Calculated properties

Q: What does r2SCAN+rVV10 give for orthorhombic Sb2Se3 in Pnma?
A: The bulk modulus is 27 GPa.
Experiment gives it a bulk modulus of 30 GPa (powder, pressure-volume equation of state).

Q: What does DFT-r2SCAN give for Ti5Sn in P2_1/m, No. 11?
A: The bulk modulus is 108 GPa.